Task: estimate the r²SCAN result for MnCo5Ga2 (I4/mmm) (-1% (110) biaxial strain).
Answer: net spin moment 1.30 μB per atom

Q: What does SevenNet-l3i5 (machine-learned potential) give for NbCoNiAl (F-43m) (-1% (001) biaxial strain)?
A: The mean atomic volume is 13.3 Å³/atom.

Task: estimate the PBEsol result for Ag2Se3 (Immm).
Answer: average DOS within approximately ±0.2 eV of the Fermi level 0.370 states/eV per atom

Task: estimate the PBEsol result for CuCo2Sn2 (Pmma).
Answer: longest Sn–neighbour distance in the first coordination sphere 2.780 angstrom

Task: estimate the GFN1-xTB (tight binding) result for Ti6C3N2 (C2/m) (-3% (010) biaxial strain).
Answer: mean atomic volume 10.1 Å³/atom

Q: What does r²SCAN give for Cs2PbHgCl6 (Fm-3m) (ε = -3.6% along [111], all other strain components zero)?
A: The harmonic mean of the directional hole effective masses is 0.460 m₀, the strain-induced change in total energy is 6.290 meV/atom and the uniaxial stress (+ tensile, − compressive) is -1.573 GPa.

Q: What does PBEsol give for dicobalt arsenide (I4/mmm)?
A: The mean atomic volume is 12.5 Å³/atom.
Experiment gives Co2As (P-62m) a volume of 12.40 Å³/atom (diffraction).

Q: What does MACE-MPA-0 (machine-learned potential) give for Ge2Si11C (Imm2) (+1.6% (100) biaxial strain)?
A: The strain-induced change in total energy is 5.250 meV/atom and the avg. in-plane stress (+ = tension) is 2.700 GPa.

Q: What does HLE16 give for C2H8MnN2O4Te2 (P21/c) (at 8 GPa) (remark: doubtful)?
A: The harmonic mean of the directional hole effective masses is 0.872 m₀.

Task: estimate the PET-OMAD-S (machine-learned potential) result for BaSr3SeTe3 (Amm2).
Answer: mean atomic volume 35.8 Å³/atom

Task: estimate the PBEsol result for LuCuZnAs2 (P3m1).
Answer: calculated E_gap 0.00 eV

Task: estimate the HSE06 result for CaB2F8 (P-3m1) (+1.6% (0001) biaxial strain).
Answer: calculated E_gap 10.07 eV

Task: estimate the r²SCAN result for Nb2TiGeC4 (P3m1).
Answer: theoretical density 5.498 g/cm^3, mean nearest-neighbor separation 2.042 angstrom, a 3.386 angstrom, lattice parameter c 10.78 angstrom and mean bond length between the Ge site and its 4 nearest neighbours 2.029 angstrom

Task: estimate the LDA result for Cu2ZrS3 (P21/m) (remark: doubtful: it includes the strain energy of another functional's geometry).
Answer: E_form -0.93 eV per atom

Task: estimate the HLE17 result for HfS3 (Cmcm) (-1% biaxial strain in the (010) plane).
Answer: calculated E_gap 1.47 eV
Experiment gives unstrained HfS3 (monoclinic P2_1/m, P21/m) a band gap of 2.45 eV (single crystal, UV-VIS absorption).

Task: estimate the PBEsol result for gadolinium stannate (C2/m).
Answer: theoretical density 6.106 g/cm^3, mean nearest-neighbor separation 2.015 angstrom, a 6.902 angstrom, unit-cell parameter b 9.766 angstrom, lattice parameter c 5.463 angstrom and lattice angle β of the conventional cell 101.3 °